First-principles data

compound  symmetry  system  theory  remark  highest optical phonon frequency at Γ [cm⁻¹]  measured
indium(I) selenide (In2Se)  P-3m1  -0.5% (11-20) biaxial strain  DFT (r2SCAN)  without LO-TO splitting  126  -
S4SnY2  C2/m  -  hybrid DFT (HSE06)  without LO-TO splitting  294  -
HKRb2Te  P4/mmm  -  SG4  without LO-TO splitting  677  -
magnesium orthovanadate (Mg3V2O8)  Cmce  -1% (001) biaxial strain  DFT (r2SCAN)  without LO-TO splitting  934  -
As2La2O2PdZn  P-4m2  +1.6% (110) biaxial strain  DFT (PBEsol)  without LO-TO splitting  432  -
CdSiP2  I-42d  at 0.5 GPa  DFT (r2SCAN)  without LO-TO splitting  483  -
CdPb4STe4  R-3m  -  PET-OMAD-S (machine-learned potential)  without LO-TO splitting  177  -
KAuSe2  P4/mbm  -2% biaxial strain in the (100) plane  DFT (PBEsol)  without LO-TO splitting  232  unstrained KAuSe2 (P4/mbm): highest zone-centre phonon 231 cm⁻¹ (far-infrared absorption)
RbLi5H4At2  C222  -  PET-MAD-S 1.6 (machine-learned potential)  without LO-TO splitting  917  -
MAX-phase CGaTa2  -  +2.4% [1-100] uniaxial strain, lateral dimensions fixed  MACE-MPA-0 (machine-learned potential)  without LO-TO splitting  540  -
Tl2Ag2SeTe  P-6m2  -  DFT (r2SCAN)  without LO-TO splitting  159  -
Cd3HgSTe3  Pm  -  DFT (PBEsol)  without LO-TO splitting  246  -
ISeY  Pmmn  -  MACE-MPA-0+D3(BJ) (machine-learned potential)  without LO-TO splitting  196  -
Mg2PbSnTe4  P2/m  -  PET-MAD-S 1.6 (machine-learned potential)  without LO-TO splitting  193  -
BaOsAsO6  P312  -  MACE-MPA-0 (machine-learned potential)  not the ground state; without LO-TO splitting  661  -
L12 HfPt3  Pm-3m  -  hybrid DFT (HSE06)  without LO-TO splitting  168  -